DFT-r2SCAN run on tetragonal Ca2AsH [P4/nmm, #129], (100) slab, 10.9 Å thin film finished: surface energy = 0.7 J/m2
DFT-PBEsol run on orthorhombic BaPd2Cd [Pmmn, #59] finished: density of states within about 0.4 eV of the Fermi level = 0.402 states/eV per atom
DFT-r2SCAN run on tetragonal ordered Mg0.625Zn0.375O [I4/mmm, #139], substitutional aluminum on the magnesium site (AlMg) (site 2 of 2), 1/10 substitution (remark: doubtful) finished: net spin moment of the cell = 0.222 μB, largest spin moment on one atom = 0.039 μB
DFT-PBEsol run on Li5CuO4 [P-1], (100) surface, 13.2 Å film finished: electron affinity = 3.3 eV
DFT (LDA) run on CdHg4Se3Te2 [Imm2], (100) surface, 4.5 Å film (remark: doubtful: it includes the strain energy of another functional's geometry) finished: surface energy = 0.3 J/m2
mBEEF run on orthorhombic ordered CdS0.2Te0.8 [Imm2, #44], (100) slab, 9.0 Å thin film finished: ionization energy = 5.8 eV
MS0 run on tetragonal Cr2As [P4/nmm, #129], (100) slab, 5.2 Å thin film (remark: doubtful) finished: density of states within about 0.2 eV of the Fermi level = 0.420 states/eV per atom, spin polarisation near the Fermi level = 40.14 %, largest spin moment on one atom = 3.460 μB
mBEEF run on monoclinic ordered SnSe1.5Te0.5 [Pm, #6], two-dimensional crystal, 1 ML (remark: doubtful: it includes the strain energy of another functional's geometry) finished: energy of formation = -0.2 eV/atom
DFT (LDA) run on YSc3In2N6 [P3m1], neutral Y-on-In antisite (site 1 of 2), 48-atom cell, from the pure elements (remark: doubtful: it includes the strain energy of another functional's geometry) finished: defect formation energy = -4.3 eV
HSE03 run on hexagonal Zr5ZnSn3 [P63/mcm, #193], substitutional mercury on the zinc site (HgZn), 1/4 substitution finished: density of states within about 0.4 eV of the Fermi level = 0.637 states/eV per atom
DFT-HSE06 run on Cu3In [I4/mmm] (remark: doubtful: it includes the strain energy of another functional's geometry) finished: energy of formation = 0.0 eV/atom
DFT-PBEsol run on tetragonal YPdBC [P4/nmm, #129] finished: elastic constant C33 = 308.9 GPa, elastic constant C44 = 71.70 GPa, Poisson's ratio (Hill average) = 0.286, longitudinal speed of sound in a polycrystal = 6.390 km/s, transverse speed of sound in a polycrystal = 3.500 km/s, elastic Debye temperature = 490.9 K
DFT (LDA) run on tetragonal HfNbAg [P4/nmm, #129], (100) slab, 8.5 Å thin film finished: work function = 4.0 eV
r²SCAN+D3(BJ) run on orthorhombic ZnP2 (zinc diphosphide) [Pna21, #33], (010) slab, 5.1 Å thin film finished: calculated band gap = 0.0 eV; vs lab value: bulk ZnP2 (P41212): band gap 2.21 eV (optical spectra)
DFT-PBEsol run on RhAl3S6 [R-3] (remark: without LO-TO splitting) finished: top optical phonon = 398 cm-1
PET-MAD-S 1.6+D3(BJ) (machine-learned potential) run on tetragonal MgAg2SiS4 [I-42m, #121] finished: elastic constant C44 = 16.26 GPa, highest zone-centre vibration of the computed cell = 504.8 cm⁻¹, Poisson's ratio (Hill average) = 0.391, longitudinal speed of sound in a polycrystal = 4.611 km/s, transverse speed of sound in a polycrystal = 1.948 km/s, elastic Debye temperature = 236.6 K